First-principles data

orthorhombic Na2PdTe2 (#71) was studied in r2SCAN+rVV10, where its volume equals 26.8 Å³/atom.
AgVF7 (P21) was studied in r2SCAN+U, where its volume equals 15.1 Å³/atom.
orthorhombic LiAl5P4Te2 (#26) was studied in r2SCAN, where its volume equals 23.2 Å³/atom.
Tl2Cu3FeSe4 (Cmme) was studied in r2SCAN, where its volume equals 21.8 Å³/atom.
tetragonal Ba3FeNbO7 (#107) was studied in r2SCAN, where its volume equals 15.1 Å³/atom.
δ-Pd2Al3 (#164) was studied in r2SCAN, where its volume equals 15.9 Å³/atom.
hexagonal LiSr2AuP2 (#187) was studied in r2SCAN+rVV10, where its volume equals 22.4 Å³/atom.
Within r2SCAN, hexagonal Zr3Mo2Si3 (#193) is found to have a volume of 17.0 Å³/atom.
Within PBE, monoclinic Cu2B2S3 (#12) (treated as non-magnetic) is found to have a volume of 15.4 Å³/atom.
Within r2SCAN, trigonal CsLuMo2O8 (#164) is found to have a volume of 20.9 Å³/atom.
Within r2SCAN, hexagonal AcPtGe (#187) is found to have a volume of 24.8 Å³/atom.
orthorhombic Cs2ZrSe3 (#63) was studied in r2SCAN+rVV10, where its volume equals 36.8 Å³/atom.
monoclinic RbTlAu2Br6 (#11) was studied in r2SCAN+rVV10, where its volume equals 31.9 Å³/atom.
Within r2SCAN, monoclinic RbCuPd2S4 (#12) is found to have a volume of 25.1 Å³/atom.
wurtzite-stannite Ag2ZnGeS4 was studied in r2SCAN, where its volume equals 21.5 Å³/atom.
tetragonal CsPdPb4 (#140) was studied in r2SCAN, where its volume equals 35.9 Å³/atom.
orthorhombic CaNiO3 (#62) was studied in r2SCAN+U, where its volume equals 10.3 Å³/atom.
tetragonal SrLaCu2O4 (#139) was studied in PBE, where its volume equals 13.6 Å³/atom.
W2IrB2 (Fddd) was studied in r2SCAN, where its volume equals 13.4 Å³/atom.
Within r2SCAN, orthorhombic K4Cu4Fe3S8 (#23) is found to have a volume of 20.3 Å³/atom.
Within r2SCAN+rVV10, trigonal CsPTeO6 (#149) is found to have a volume of 15.4 Å³/atom.
Within r2SCAN+D4, triclinic AlSb2Te2Br5 (#2) is found to have a volume of 36.4 Å³/atom.
monoclinic La2AlMoO6 (#14) was studied in r2SCAN, where its volume equals 12.1 Å³/atom.
Within r2SCAN+rVV10, tetragonal BaCuTeF (#129) is found to have a volume of 22.5 Å³/atom.
Within PBE, rhombohedral Nb9C8S2 (#166) is found to have a volume of 13.2 Å³/atom.
Within HSEsol, tetragonal TlMoO4 (#88) is found to have a volume of 13.4 Å³/atom.
Within r2SCAN+U, Sr4MnSnO8 (P4/mmm) is found to have a volume of 13.9 Å³/atom.
Within PBE, rhombohedral Sm2RuAl3 (#166) is found to have a volume of 19.9 Å³/atom.
ScAgGe (F-43m) was studied in r2SCAN+rVV10, where its volume equals 19.9 Å³/atom.
Sc2Hf2ZrPt5 (Cmcm) was studied in r2SCAN, where its volume equals 18.7 Å³/atom.
tetragonal MnNb2O6 (#136) was studied in r2SCAN, where its volume equals 11.7 Å³/atom. In experiments on MnNb2O6 (Pbcn), the volume is 11.73 Å³/atom (diffraction).
vacancy-ordered double perovskite Cs2PbCl6 (Fm-3m) was studied in PBE, where its volume equals 35.5 Å³/atom. Experiment gives it a volume of 31.38 Å³/atom (diffraction).